Task: estimate the GGA-PBEsol result for ordered Ge0.5Si2.5N4 [Pm] ((001) in-plane biaxial strain of +0.75%).
Answer: maximum distance from N to its first-shell neighbors 1.839 Å and ε_zz (z normal to the (001) plane) -0.562 %

Q: What does PW91 give for indium aluminum phosphide (In2AlP3) [I-4m2] (in the unit cell of In2AlAs3)?
A: The direction-averaged hole mass m_h (harmonic mean) is 0.109 m₀.

Q: What does r²SCAN+rVV10 give for AuBiTe4 [P2/m]?
A: The N(E) within ~0.2 eV of E_F is 0.330 states/eV per atom.

Task: estimate the DFT-LDA result for ordered Hf0.25Zr0.75 [P-6m2].
Answer: N(E) within ~0.2 eV of E_F 0.990 states/eV per atom and average electron speed at the Fermi level 3.104 10⁵ m/s

Q: What does optB86b-vdW give for BaSrTi2O6 [Pmm2]?
A: The calculated bandgap is 1.80 eV.
Experiment gives Ba0.5Sr0.5TiO3 (alloy, Pm-3m) an optical gap of 3.96 eV (film).

Q: What does PET-MAD-S 1.6 (machine-learned potential) give for In6GaTe6Se [R3m] (-1% biaxial strain in the (0001) plane)?
A: The volume per atom is 28.7 Å^3/atom.

Task: estimate the MEAM (force field) result for Pt2Al3 intermetallic [P-3m1] ((0001) in-plane biaxial strain of -2.4%).
Answer: strain energy 20.01 meV per atom and average in-plane stress (tensile positive) -8.435 GPa

Task: estimate the GGA-PBE result for cubic Mn3Ga [Fm-3m] (ε_[110] = +1.5%, uniaxial).
Answer: magnetic moment per atom 0.01 μ_B/atom
As measured, Mn3Ga (cubic D0_3, Fm-3m) has a saturation moment per atom of 0.133 μB (film, 300 K, on V-buffered MgO, possible atomic disorder).

Q: What does r²SCAN give for otavite (CdCO3) ((10-10) in-plane biaxial strain of +0.75%)?
A: The c-axis lattice parameter is 16.41 Å, the density is 4.907 g/cm^3, the avg. NN distance r_NN is 1.494 Å, the shortest bond length from Cd to its first coordination sphere is 2.303 Å, the maximum distance from Cd to its first-shell neighbors is 2.318 Å and the ε_zz (z normal to the (10-10) plane) is -0.767 %.
Experimentally, unstrained CdCO3 (R-3c) has a = 4.92, c = 16.295 Å (powder XRD). Experimentally, unstrained CdCO3 (otavite, R-3c) has a density of 4.96 g/cm³ (synthetic).

Task: estimate the GLLB-SC result for ordered Ge0.25Si0.75 [P3m1] ((0001) in-plane biaxial strain of -2.4%).
Answer: calculated bandgap 0.26 eV

Task: estimate the GGA-PBEsol result for TiVCN [P4/mmm].
Answer: elastic-constant Debye temperature T_D 970.9 K

Task: estimate the PET-MAD-S 1.6 (machine-learned potential) result for K2NaCl3 [I4/mmm] (-2% biaxial strain in the (001) plane).
Answer: strain energy 4.141 meV per atom and average in-plane stress (tensile positive) -1.248 GPa